Computed values

When BaSrZr2O6 (space group Pmm2) (-1.5% biaxial strain in the (001) plane) is calculated with DFT (r2SCAN), the V/N is 14.3 Å³ per atom.
When Pb2SSe (space group #166) (+3% biaxial strain in the (11-20) plane, other dimensions held) is calculated with DFT-PBE, the average nearest-neighbor distance is 3.081 Å, the shortest Pb–neighbor distance in the first coordination shell is 3.059 Å and the maximum distance from Pb to its first-shell neighbors is 3.177 Å.
We ran DFT-PBEsol on vanadium cobalt nickel silicide (VCo2NiSi2) (space group #11) (-0.5% uniaxial strain along [001]) and found that its maximum distance from Co to its first-shell neighbors is 2.748 Å and its average lateral strain is 0.194 %.
When SnCdSeTe (space group #99) is calculated with DFT (LDA), the V/N is 26.3 Å³ per atom.
We ran DFT (LDA) on tin silicide (SnSi7) (space group #8) (on the lattice of SnGe7) and found that its calculated smallest direct gap is 0.334 eV.
When intermetallic Cs4PdNiBi4 (space group #12) is calculated with DFT-PBE (remark: doubtful: it includes the strain energy of another functional's geometry), the enthalpy of formation is -0.31 eV per atom.
When RbNbF3 (space group Pm-3m) (+2.4% uniaxial strain along [110], other dimensions held) is calculated with DFT-PBE, the near-Fermi-level density of states (DOS, window half-width ≈ 0.2 eV) is 1.273 states/eV per atom, the ΔE vs. the undeformed cell is 1.854 meV/atom and the axial stress under uniaxial loading (tensile positive) is 1.782 GPa.
When Al3PAs2 (space group #119) is calculated with LAK, the shear sound speed (polycrystalline) is 3.972 km s⁻¹ and the ΘD (elastic) is 463.6 K.
We ran HSE06@PBE on lithium bismuthide (space group #194) (+1.6% uniaxial strain along [11-20]) and found that its calculated VBM–CBM gap is 0.82 eV. Experiment gives unstrained Li3Bi (Fm-3m) a band gap of 0.7 eV (thermal gap).
When cesium auride (space group #221) (-1.5% uniaxial strain along [111]) is calculated with optB88-vdW, the V/N is 37.2 Å³ per atom. As measured, unstrained CsAu (Pm-3m) has a volume of 38.60 Å³/atom (293 K, diffraction).
We ran PET-OMAD-S (machine-learned potential) on ReO3-type tungsten(VI) oxide (-1% biaxial strain in the (110) plane) and found that its ΔE vs. the undeformed cell is 3.776 meV/atom and its average in-plane stress (tensile positive) is -4.470 GPa.
We ran PW91 on beta-magnesium arsenide and found that its enthalpy of formation is -0.66 eV per atom. In experiments on Mg3As2 (phase not stated), the formation enthalpy is -371.5 kJ/mol, or -0.7701 eV/atom (298 K).